Computed values

Task: estimate the SevenNet-0 (machine-learned potential) result for cesium lithium palladium fluoride (CsLiPdF6) (P312) (remark: without LO-TO splitting).
Answer: highest phonon wavenumber at q = 0 (without LO–TO splitting) 584 cm-1

Task: estimate the DFT (r2SCAN) result for Ba3Ca3Bi2SbH3 (R32) (at 8 GPa).
Answer: mean atomic volume 25 Å3/atom

Q: What does DFT-LDA give for intermetallic Ni3AuSn2 (P6/mmm)?
A: The DOS within ~0.2 eV of E_F is 0.589 states/eV per atom.

Task: estimate the DFT-LDA result for magnesium mercury sulfide (MgHgS2) (R-3m).
Answer: mean atomic volume 23 Å3/atom

Task: estimate the DFT (r2SCAN) result for intermetallic MgNi (P4/mmm).
Answer: softest optical mode frequency at q = 0 (negative if unstable) 280.1 cm-1

Task: estimate the hybrid DFT (HSE06) result for strontium silver gallium silicide (SrAg2GaSi) (C2).
Answer: mean atomic volume 22 Å3/atom

Task: estimate the DFT (r2SCAN) result for Cd6Te5S (I222).
Answer: Voigt–Reuss–Hill shear modulus 18.69 GPa, Young's modulus E in the Hill approximation 49.65 GPa, highest zone-center phonon frequency of the computed cell 251.0 cm-1, E_mix (ref. CdTe and CdS, both P3121) 17.19 meV atom⁻¹, ν_H 0.329 and longitudinal sound speed in the polycrystalline material 3.427 km s⁻¹

Task: estimate the DFT (PBEsol) result for Rb2TlI3 (Immm) (-1.5% biaxial strain in the (001) plane).
Answer: energy difference ΔE with respect to the unstrained lattice 1.511 meV atom⁻¹ and average in-plane stress (tensile positive) -0.352 GPa

Q: What does DFT (PBEsol) give for Hg3Al3Sb3SO2 (Cm) (remark: doubtful: two programs disagree under PBEsol)?
A: The theoretical lowest direct band-gap energy E_dir is 0.346 eV.

Task: estimate the DFT (r2SCAN) result for calcium magnesium thallium chloride (CaMgTl2Cl6) (R-3).
Answer: ε_∞ (isotropic average) 3.323, static refractive index n(0) averaged over directions 1.823 and birefringence n_∥ − n_⊥ relative to the optic axis -0.022

Task: estimate the rVV10 result for Sn3Se4Te2 (P3m1) (remark: without LO-TO splitting).
Answer: highest phonon wavenumber at q = 0 (without LO–TO splitting) 208 cm-1

Q: What does DFT (PBEsol) give for InGa2AlP4 (P-4m2) (+1% biaxial strain in the (001) plane)?
A: The energy difference ΔE with respect to the unstrained lattice is 1.446 meV atom⁻¹ and the average in-plane stress (tensile positive) is 1.175 GPa.

Task: estimate the HSE03 result for Nb4Ta4SiGe3 (Amm2) (remark: doubtful).
Answer: DOS within ~0.4 eV of E_F 0.442 states/eV per atom

Q: What does DFT (r2SCAN) give for intermetallic ScZrRuCu (P4mm)?
A: The ρ_calc is 7.299 g/cm^3, the average nearest-neighbor distance ⟨d_NN⟩ is 2.788 Å, the lattice parameter a is 3.248 Å, the unit-cell parameter c is 6.487 Å and the mean bond length between the Cu site and its 8 nearest neighbours is 2.829 Å.

Task: estimate the SevenNet-l3i5+D3(BJ) (machine-learned potential) result for HfTeSe2S2 (P-1).
Answer: mean atomic volume 24 Å3/atom

Task: estimate the DD-r²SCANH result for yttrium niobium oxide (YNbO4) (I4_1/amd).
Answer: theoretical lowest direct band-gap energy E_dir 6.739 eV
In experiments on YNbO4 (monoclinic fergusonite, C2/c), the band gap is 4.55 eV (powder, UV-vis diffuse reflectance).

Task: estimate the r²SCAN+SOC result for Ti3GaAl2 (Cmmm).
Answer: mean atomic volume 16 Å3/atom

Q: What does hybrid DFT (HSE06) give for lanthanum platinum oxide (LaPtO4) (P-1) (remark: doubtful: the run may have ended in a false, metastable or unconverged electronic or spin state)?
A: The theoretical E_gap is 0.0 eV.

Q: What does r²SCAN+SOC give for Rb2HgSiSe4 (I-42m)?
A: The theoretical E_gap is 2.3 eV.

Q: What does optB88-vdW give for hcp Au (P6_3/mmc)?
A: The DOS within ~0.4 eV of E_F is 0.324 states/eV per atom.

Q: What does DFT-LDA give for H4SnP2F2 (C2/m) (-3% biaxial strain in the (001) plane)?
A: The energy difference ΔE with respect to the unstrained lattice is 6.711 meV atom⁻¹ and the average in-plane stress (tensile positive) is -2.670 GPa.

Q: What does MS1 give for YRuIn5 (P4/mmm)?
A: The mean atomic volume is 23 Å3/atom.

Task: estimate the hybrid DFT (HSE06) result for CuGeTe (Pmn21) (on the lattice of PdGeTe).
Answer: DOS within ~0.2 eV of E_F 0.402 states/eV per atom

Q: What does DFT (PBEsol) give for AlSiO3 (P-31m) (remark: without LO-TO splitting)?
A: The highest phonon wavenumber at q = 0 (without LO–TO splitting) is 906 cm-1.

Task: estimate the SCAN+rVV10 result for Sn6AsP5 (Cm).
Answer: enthalpy of formation 0.1 eV/atom

Q: What does r²SCAN+SOC give for Zr6C2N (P-31m)?
A: The mean atomic volume is 17 Å3/atom.

Task: estimate the DFT (r2SCAN) result for Ac4N2Se3 (C2/m).
Answer: softest optical mode frequency at q = 0 (negative if unstable) 55.41 cm-1, ε_∞ (isotropic average) 5.949 and static refractive index n(0) averaged over directions 2.439

Q: What does SevenNet-0+D3(BJ) (machine-learned potential) give for Zn5S4Te (R3m) (at 1.5 GPa)?
A: The mean atomic volume is 21 Å3/atom.

Q: What does mBEEF give for lanthanum gallium selenide (LaGaSe2) (Pm)?
A: The m_h* (harmonic average over directions) is 0.346 m₀.

Task: estimate the BLYP result for Pb2Ge2PAs3 (C2).
Answer: DOS within ~0.2 eV of E_F 0.102 states/eV per atom

Task: estimate the DFT (r2SCAN) result for Ag2CO3 (P2_1/m) (-1.5% biaxial strain in the (010) plane).
Answer: energy difference ΔE with respect to the unstrained lattice 1.637 meV atom⁻¹ and average in-plane stress (tensile positive) -1.410 GPa

Q: What does GFN1-xTB (tight binding) give for InGa2BAs4 (R3m) (-0.8% biaxial strain in the (0001) plane)?
A: The energy difference ΔE with respect to the unstrained lattice is 0.986 meV atom⁻¹ and the average in-plane stress (tensile positive) is -0.988 GPa.